First-principles data

formula, space group, system, method, remark, result, experimental value
rhombohedral CaSc2FeO6, "R-3, no. 148", -, DFT-PBEsol, -, "near-Fermi-level density of states (DOS, window half-width ≈ 0.2 eV) 0.550 states/eV per atom; spin polarization P close to the Fermi level -100 %; maximum spin magnetic moment on a single atom 1.709 μB", -
L10 NiPt, -, -, LAK, -, "near-Fermi-level density of states (DOS, window half-width ≈ 0.2 eV) 0.824 states/eV per atom; Fermi velocity averaged over the Fermi surface 4.593 10⁵ m/s; spin polarization P close to the Fermi level -61.78 %; maximum spin magnetic moment on a single atom 1.067 μB", "Ni0.5Pt0.5 (alloy, Fm-3m): ordered moment = 0.28 μB (for Ni, magnetic diffuse neutron scattering)"
cubic LiTiIr2, "Fm-3m, no. 225", -, DFT-PBE, -, "near-Fermi-level density of states (DOS, window half-width ≈ 0.2 eV) 0.535 states/eV per atom; Fermi velocity averaged over the Fermi surface 5.856 10⁵ m/s", -
WReSe4, -, 2D slab, DFT-PBEsol, -, "near-Fermi-level density of states (DOS, window half-width ≈ 0.2 eV) 0.371 states/eV per atom", -
CoFe, Cmmm, -1% biaxial strain in the (001) plane, DFT-PBEsol, -, "near-Fermi-level density of states (DOS, window half-width ≈ 0.2 eV) 0.900 states/eV per atom; spin polarization P close to the Fermi level -60.62 %; maximum spin magnetic moment on a single atom 2.545 μB; strain energy 3.607 meV atom⁻¹; mean in-plane stress (negative in compression) -4.382 GPa", "unstrained CoFe (Pm-3m): ordered moment = 2.9 μB (for Fe, ordered alloy, neutron diffraction and magnetometer)"
rhombohedral Pb2Si3CGe4, "R3m, no. 160", -, DFT-PBE, -, "near-Fermi-level density of states (DOS, window half-width ≈ 0.2 eV) 0.206 states/eV per atom", -
trigonal TaNbCN, "P3m1, no. 156", 5 GPa, DFT-PBEsol, -, "near-Fermi-level density of states (DOS, window half-width ≈ 0.2 eV) 0.390 states/eV per atom; Fermi velocity averaged over the Fermi surface 4.694 10⁵ m/s", -
Sr2CrReO6, Fm-3m, -, revTPSS, doubtful, "near-Fermi-level density of states (DOS, window half-width ≈ 0.2 eV) 0.249 states/eV per atom; spin polarization P close to the Fermi level -100 %; maximum spin magnetic moment on a single atom 2.393 μB", -